Within DFT (LDA), rock salt GeTe (at p = 2 GPa) is found to have a Poisson's ratio (Hill) of 0.201. As measured, GeTe (R3m) at ambient pressure has a Poisson's ratio of 0.27 (resonant ultrasound spectroscopy at room temperature).
Within TASK, tetragonal AuInGeS4 in I-4, #82 (remark: doubtful) is found to have a hole effective mass mh* harmonically averaged over directions of 2.210 m_e.
rhombohedral ZnSiN2 in R3m, #160 was studied in PBEsol+D3(BJ), where its effective mass of electrons equals 0.24 m_e.
wurtzite-stannite MgCu2SiSe4 ((010) in-plane biaxial strain of +4.5%, no out-of-plane cell relaxation) was studied in DFT-HSE06, where its theoretical lowest direct band-gap energy E_dir equals 1.763 eV.
tetragonal NbW4Co5 intermetallic in P4/mmm, #123 was studied in PET-OMat-S (machine-learned potential), where its ΔHf equals 0.2 eV atom⁻¹.
Within DFT-r2SCAN, cubic CoPt3 intermetallic in Pm-3m, #221 (moments aligned in the same direction) is found to have a V/N of 15 Å^3/atom. In the lab, CoPt3 (Pm-3m) shows a volume of 14.06 Å³/atom (diffraction).
tetragonal MgLi2SiS4 in I-42m, #121 was studied in DFT-HSE06, where its theoretical lowest direct band-gap energy E_dir equals 4.568 eV and its hole effective mass mh* harmonically averaged over directions equals 1.362 m_e.
Within HSE06+D3(BJ), octafluoronaphthalene (C10F8) is found to have a theoretical lowest direct band-gap energy E_dir of 4.017 eV.
tetragonal Mg2Sc2Co intermetallic in I4/mmm, #139 (at p = 4 GPa) was studied in LAK, where its total magnetic moment per atom equals 0.2 μ_B/atom.
monoclinic BaSrAu2Sn intermetallic in Cm, #8 was studied in N12 (remark: doubtful: it includes the strain energy of another functional's geometry), where its E − E(Imm2 order, 100% unlike pairs) equals -2.483 meV/atom.
tetragonal SrNbPO2 in P4/mmm, #123 was studied in RPA@r²SCAN, where its ΔHf equals -2.0 eV atom⁻¹.
Within SCAN, Hg2Sn2SeTe3 in C2/m (on the lattice of Pb2Sn2SeTe3) is found to have a density of states within about 0.2 eV of the Fermi energy of 0.416 states/eV per atom.
monoclinic BaHfAs2O8 in C2/m, #12 was studied in mBEEF, where its ΔHf equals -2.5 eV atom⁻¹.
Within MACE-MPA-0 (machine-learned potential), cubic Ti6PtIn intermetallic in Pm-3, #200 is found to have a V/N of 17 Å^3/atom.
Within SOGGA, orthorhombic titanium molybdenum silicide (Ti3MoSi4) in Pmmm, #47 ((001) in-plane biaxial strain of +1.5%) is found to have a theoretical band gap of 0.0 eV.
CsCl-type TiAu was studied in DFT-PBEsol, where its V/N equals 17 Å^3/atom. In experiments on it, the volume is 17.23 Å³/atom (diffraction).